Calculations on Hf4CuZn in P4/mmm with LDA (remark: doubtful: it includes the strain energy of another functional's geometry) yield a ΔH<sub>f</sub> of -0.14 eV/atom.
With TM, we obtain for SnGe<sub>2</sub>SiO<sub>8</sub> in Immm a V/N of 9.8 Å3/atom.
With PET-MAD-S 1.6 (machine-learned potential), we obtain for Fr<sub>2</sub>Na<sub>3</sub>Br<sub>2</sub>Cl<sub>3</sub> in Cm a V/N of 33.3 Å3/atom.
Calculations on CdTi in P-6m2 with r2SCAN (remark: doubtful: two programs disagree under PBEsol) yield an out-of-plane (c-axis) ρλ product of 394.9 10⁻¹⁶ Ω m².
With PET-OMAD-S (machine-learned potential), we obtain for kesterite Cu<sub>2</sub>ZnSnSe<sub>4</sub> a V/N of 22.6 Å3/atom. Experiment gives Cu2ZnSnSe4 (I-42m) a volume of 22.93 Å³/atom (diffraction).
Calculations on Ni<sub>5</sub>ZnSe in P4/mmm with PBEsol yield a bulk elastic modulus of 182 GPa.
With HSE06, we obtain for CdSbAs in P3m1 a V/N of 25.1 Å3/atom.
Calculations on CaZnAgSi2 in I-4m2 with PBEsol yield a V/N of 17.9 Å3/atom.
Calculations on MnNi<sub>7</sub> in Fm-3m ((001) in-plane biaxial strain of -2.25%, no out-of-plane cell relaxation) with LDA yield a net spin moment of 0.88 μB/atom.
Calculations on Be<sub>3</sub>Hg<sub>5</sub>S<sub>6</sub>Se<sub>2</sub> in P3m1 with HSE06 yield a calculated E<sub>g</sub> of 0.34 eV.
Calculations on BaIrGeO<sub>6</sub> in P312 with PBEsol (remark: not the ground state; doubtful) yield an isotropic shear modulus μ (Hill approximation) of 37.43 GPa, an aggregate Young's modulus Y (VRH) of 99.80 GPa, an elastic stiffness coefficient c<sub>11</sub> of 204.1 GPa, an elastic stiffness coefficient c<sub>12</sub> of 108.5 GPa, an elastic stiffness coefficient c<sub>13</sub> of 57.00 GPa and an elastic stiffness coefficient c<sub>33</sub> of 111.2 GPa.
With r2SCAN, we obtain for CaHgCl<sub>2</sub> in R-3m (+1.12% [0001]/[11-20] shear strain) (remark: without LO-TO splitting) a highest phonon wavenumber at q = 0 (without LO–TO splitting) of 267 cm-1.
Calculations on BaCrNiAs<sub>2</sub> in I-4m2 ((100) in-plane biaxial strain of +3.6%, no out-of-plane cell relaxation) with r2SCAN (remark: doubtful) yield a net spin moment of 0.40 μB/atom.
Calculations on Ag<sub>5</sub>Sn in R32 with MACE-MPA-0 (machine-learned potential) yield an elastic stiffness coefficient c<sub>44</sub> of 18.46 GPa, a ν<sub>H</sub> of 0.366, a v<sub>L</sub> (polycrystal) of 3.057 km/s, a S-wave velocity of the polycrystalline material of 1.407 km/s and a θ<sub>D</sub> from elastic constants of 177.0 K.
Calculations on ZrTiGe2Sb2 in P4mm with PBEsol (remark: doubtful) yield an intraband plasma energy for polarisation parallel to the c axis of 2.232 eV and an out-of-plane (c-axis) ρλ product of 57.23 10⁻¹⁶ Ω m².
Calculations on InScGaY<sub>2</sub>N<sub>5</sub> in Cm with r²SCAN+D3(BJ) yield a calculated E<sub>g</sub> of 1.92 eV.